We ran PBE+D3(BJ) on BiInSTe2 (Cm) and found that its a is 7.189 angstrom, its unit cell dimension b is 4.210 angstrom, its lattice parameter c is 9.949 angstrom, its density is 6.971 g/cm3, its average nearest-neighbor distance ⟨dNN⟩ is 2.878 angstrom and its average distance from In to its 6 nearest neighbors is 2.882 angstrom.
When Fe substituting for W in TaWS4 (P-6m2) (1 in 4) is calculated with PBE+D3(BJ), the a is 3.228 angstrom, the lattice parameter c is 11.90 angstrom, the average distance from the impurity site to the 6 nearest atoms is 2.339 angstrom and the change in cell volume per atom is -1.100 %.
We ran DFT-r2SCAN on Co substituting for Si (next to 1 Si and 3 Sn) in Si3CSn2 (P3m1) (1 in 12) and found that its a is 3.788 angstrom, its lattice parameter c is 9.836 angstrom, its average distance from the impurity site to the 4 nearest atoms is 2.368 angstrom and its change in cell volume per atom is -2.673 %.
When bismuth at the silicon position (BiSi) (site 1 of 3) in SnSiGe2 (Pm, No. 6) (1 of 6 replaced) is calculated with DFT-PBE, the a is 7.349 angstrom, the unit cell dimension b is 4.246 angstrom, the lattice parameter c is 10.33 angstrom, the average distance from the impurity site to the 4 nearest atoms is 2.771 angstrom and the change in cell volume per atom is 4.652 %.
When m-HfO2 is calculated with DFT-PBEsol, the a is 5.077 angstrom, the unit cell dimension b is 5.157 angstrom, the lattice parameter c is 5.245 angstrom and the lattice parameter β (conventional cell) is 99.64 degrees. In the lab, HfO2 (P21/c) shows a = 5.117, b = 5.175, c = 5.291 Å (on the paper's own axes).
When aluminum at the tin position (AlSn) in HfSn2GeO8 (Immm, No. 71) (1 of 4 replaced) is calculated with DFT-r2SCAN, the a is 6.187 angstrom, the unit cell dimension b is 6.584 angstrom, the lattice parameter c is 6.604 angstrom, the average distance from the impurity site to the 6 nearest atoms is 1.957 angstrom and the change in cell volume per atom is -2.874 %.
When Ba2AlSbO6 (P4/mmm, No. 123) is calculated with DFT-PBE, the a is 4.031 angstrom and the lattice parameter c is 8.147 angstrom.
When Si substituting for As (next to 3 Hf and 6 Ru) in Hf3Ru3As2P (P3) (1 in 6) is calculated with DFT-PBEsol, the a is 6.461 angstrom, the lattice parameter c is 3.829 angstrom, the average distance from the impurity site to the 9 nearest atoms is 2.545 angstrom and the change in cell volume per atom is -0.538 %.